| compound | symmetry | system | measured | theory | remark | result |
|---|---|---|---|---|---|---|
| CeCu2P2 | #139 | - | - | PET-OMat-S (machine-learned potential) | without LO-TO splitting | ω_max(Γ) 271 1/cm |
| CmPd3 | #221 | uniaxial strain ∥ [110]: +3%, transverse dimensions constant | - | GGA-PBEsol | - | average DOS within approximately ±0.4 eV of the Fermi level 0.605 states/eV per atom; maximum atom-resolved spin moment 6.623 μ_B; total energy per atom referenced to zero strain 10.15 meV per atom; uniaxial stress (tension positive) 6.050 GPa |
| Ge2Nb2SiTi3Zr | #38 | biaxial ε_∥ = -2.4%, (010) plane | - | PET-OMat-S (machine-learned potential) | - | total energy per atom referenced to zero strain 17.02 meV per atom; mean in-plane normal stress in the tension-positive convention -7.022 GPa |
| TaMoSi | Pnma | - | - | PBEsol+DMFT | - | maximum dynamically screened moment of a d shell in the paramagnetic state 0.125 μ_B; maximum short-time (τ = 0) d-shell moment 1.718 μ_B; quasiparticle mass enhancement 1.065 |
| C11H7N | #4 | biaxial ε_∥ = +2.25%, (001) plane | - | HSE06+D3(BJ) | - | calculated smallest direct gap 3.506 eV; reciprocal of the direction-averaged inverse hole effective mass 2.715 mₑ |
| SbSO | I4/mmm | at 2 GPa | - | HSE06 hybrid DFT | doubtful | calculated smallest direct gap 1.374 eV |
| Hg3ZnS2Se2 | P3m1 | - | - | MACE-MPA-0 (machine-learned potential) | - | cell volume per atom 27 Å³ per atom |
| CuIrNi6 | #123 | - | - | r2SCAN meta-GGA | - | net magnetic moment μ 0.6 μ_B/atom |
| CeFTe | #129 | - | - | r2SCAN meta-GGA | - | average DOS within approximately ±0.2 eV of the Fermi level 1.733 states/eV per atom; spin polarisation in the vicinity of the Fermi level 99.95 %; maximum atom-resolved spin moment 0.987 μ_B |
| Ge2MnNiSr | #119 | biaxial ε_∥ = -0.5%, (110) plane | - | GGA-PBEsol | - | out-of-plane strain ε_⊥ for the (110) orientation 0.468 % |
| CrMnIrNi | Pmmm | - | - | r2SCAN meta-GGA | not the ground state; doubtful; without LO-TO splitting | ω_max(Γ) 267 1/cm |
| CuPt5 | #189 | - | - | SevenNet-l3i5 (machine-learned potential) | without LO-TO splitting | ω_max(Γ) 159 1/cm |
| Ba3Al2In4 | C2/m | - | - | PET-OMAD-S (machine-learned potential) | - | cell volume per atom 31 Å³ per atom |
| C14H14N4O6 | P-1 | +1.5% uniaxial strain along [100] | unstrained C14H14N4O6 (P-1): volume 9.09 Å³/atom (100 K, diffraction) | PET-MAD-S 1.6+D3(BJ) (machine-learned potential) | - | cell volume per atom 9 Å³ per atom |
| In3Al3P2As4 | P3m1 | +0.75% biaxial strain in the (0001) plane | - | SevenNet-l3i5 (machine-learned potential) | - | cell volume per atom 26 Å³ per atom |
| orthorhombic tridymite (O2Si) | #20 | [001], [100] shear strain component = +5.4% | unstrained O2Si (amorphous, fused silica): band gap 9.0 eV (298 K) | HSE06 hybrid DFT | - | calculated band gap 7.4 eV |
| Ge2HfSi2Ti3 | #6 | ε_[001] = +1.5%, uniaxial | - | PET-MAD-S 1.6 (machine-learned potential) | - | cell volume per atom 16 Å³ per atom |
| CoAl2SO8 | Cmmm | -1.6% biaxial strain in the (001) plane | - | PET-OMat-S (machine-learned potential) | - | total energy per atom referenced to zero strain 5.603 meV per atom; mean in-plane normal stress in the tension-positive convention -6.633 GPa |
| Ce2In8Pd | #123 | under an applied pressure of 1 GPa | - | GGA-PBEsol | - | net magnetic moment μ 0.1 μ_B/atom |
| Cd3Al2S5Se | R3 | - | - | GGA-PBEsol | - | cell volume per atom 24 Å³ per atom |
| BiBr3 | #14 | ε_[010] = -1%, uniaxial | - | vdW-DF2 | doubtful | reciprocal of the direction-averaged inverse hole effective mass 1.540 mₑ |
| S3SeTiV | #6 | - | - | DFT-LDA | doubtful: it includes the strain energy of another functional's geometry | enthalpy of formation -1.1 eV/atom |
| Ni7Ti2 | #12 | - | - | r2SCAN meta-GGA | - | average DOS within approximately ±0.2 eV of the Fermi level 0.889 states/eV per atom |
| AgCNO | #63 | - | - | evGW0+BSE | - | binding energy of the first direct exciton 0.556 eV; real part of the complex refractive index at 589 nm with excitonic effects 2.080 |